compound  symmetry  case  theory  remark  result  experiment
Sn3GeSe8  P2/m  +1% uniaxial deformation along [100]  PBE+D3(BJ)  doubtful: the gap is so narrow that the bands may be crossed or inverted  computed minimum direct band gap 0.349 eV  -
CaCdCl4  -  sheet, -1.5% uniaxial strain in its plane, at right angles to a shortest lattice vector  RPBE  -  computed band-gap energy 3.98 eV  -
SnGe  I-4m2  -  PET-OMat-S (machine-learned potential)  -  min. optical phonon freq. at Γ (imag. as negative) 60.54 1/cm  -
PdSeO4  C2/c  -  DFT (PBE)  doubtful: it includes the strain energy of another functional's geometry  enthalpy of formation -0.46 eV/atom  -
LiRhAl2  Fm-3m  -  DFT (PBE)  -  mean atomic volume 13.8 Å3/atom  volume 13.35 Å³/atom (diffraction)
WZ InP  -  -  DFT (PBE)  -  mean atomic volume 26.3 Å3/atom  InP (F-43m): volume 25.27 Å³/atom (diffraction)
SiGeO4  Cmmm  -  GW (G0W0@PBEsol)  -  computed minimum direct band gap 5.571 eV  -
Hf2PtS5Se  -  sheet, -1% uniaxial strain in its plane, at right angles to a shortest lattice vector  DFT (PBE)  -  in-plane transverse strain 0.145 %  -
HfGa  P-6m2  -  MACE-MPA-0 (machine-learned potential)  -  enthalpy of formation -0.26 eV/atom  -
AgAlOSe  Pmm2  at 1 GPa  PBE+D3(BJ)  doubtful  density of states N(E) averaged over approximately EF ± 0.2 eV 0.132 states/eV per atom  -
In4P3As  Pmm2  -  GFN1-xTB (tight binding)  without LO-TO splitting  highest Γ-point phonon frequency 341 1/cm  -
MgIn  Pm-3m  -  DFT-LDA  -  mean atomic volume 21.8 Å3/atom  MgIn (P4/mmm): volume 23.03 Å³/atom (diffraction)
Mg3Cd2Zn3Te8  Cmm2  -  PBE0@PBE  -  computed band-gap energy 2.93 eV  -
TaMoS4  Pm  -  r2SCAN meta-GGA  -  density of states N(E) averaged over approximately EF ± 0.2 eV 0.401 states/eV per atom  -
GeHf2O6  C222  at 1 GPa  GLLB-SC  -  computed band-gap energy 8.49 eV  -
Hg2STe  P-4m2  under biaxial strain of +0.5% in the (001) plane  DFT (PBE)  -  strain energy 0.176 meV atom⁻¹; average of the two in-plane principal stresses (tension taken as positive) 0.191 GPa  -
covellite CuS  P63/mmc  +3.6% uniaxial strain along [0001], other dimensions held  DFT (PBE)  -  density of states N(E) averaged over approximately EF ± 0.4 eV 0.322 states/eV per atom; strain energy 9.564 meV atom⁻¹; uniaxial tensile stress (negative in compression) 4.880 GPa  -
W3MoO12  P4mm  under biaxial strain of -1% in the (001) plane  DFT-LDA  doubtful: the gap is so narrow that the bands may be crossed or inverted  computed minimum direct band gap 0.020 eV  -
Mg4S2SeTe  P3m1  -  DFT (PBE)  -  reciprocal of the direction-averaged inverse hole effective mass 0.477 m0; Voigt–Reuss–Hill shear modulus 16.33 GPa; E_VRH 43.75 GPa; elastic constant C11 69.22 GPa; elastic constant C12 36.85 GPa  -
Mg6SSe5  R3  -  optB88-vdW  -  mean atomic volume 26.4 Å3/atom  -
TiTaAl2  C2/m  -0.75% uniaxial deformation along [010]  MACE-MPA-0 (machine-learned potential)  -  mean atomic volume 16.3 Å3/atom  -
WSe2  -  sheet  HSE06 hybrid DFT  -  IP 5.46 eV  -
InGa3Se2S2  P3m1  +3.6% biaxial strain in (10-10), no Poisson relaxation  PBE+D3(BJ)  -  me* 0.16 m0  -
1T-SnSe2  P-3m1  +1% uniaxial deformation along [1-100]  PBE+D3(BJ)  -  min. optical phonon freq. at Γ (imag. as negative) 124.5 1/cm  -
Ca2Si3C  R32  uniaxial [1-100] strain of +2.4%, laterally clamped  DFT (PBE)  -  density of states N(E) averaged over approximately EF ± 0.4 eV 0.312 states/eV per atom; strain energy 4.013 meV atom⁻¹; uniaxial tensile stress (negative in compression) 2.933 GPa  -
Hg3Zn  Pm-3m  -  PET-OMat-S (machine-learned potential)  -  mean atomic volume 26.7 Å3/atom  -
HgMnS2  Cm  -  MACE-MPA-0 (machine-learned potential)  -  bulk modulus K 47 GPa  -
Ta3Nb3C2P4  P-3m1  -  DFT (PBEsol)  -  computed band-gap energy 0.00 eV  -
Sr2ScNbO6  I4/m  +3% uniaxial deformation along [100]  r2SCAN meta-GGA  doubtful  reciprocal of the direction-averaged inverse hole effective mass 1.977 m0  -
YLuAl2O6  P-3m1  -  MACE-MPA-0+D3(BJ) (machine-learned potential)  without LO-TO splitting  highest Γ-point phonon frequency 839 1/cm  -
HfTiSi2O8  P2  -  mBJ  -  computed minimum direct band gap 3.650 eV  -
W2GeSi3  Amm2  -3% biaxial strain in the (100) plane  DFT (PBE)  -  strain energy 46.03 meV atom⁻¹; average of the two in-plane principal stresses (tension taken as positive) -18.91 GPa  -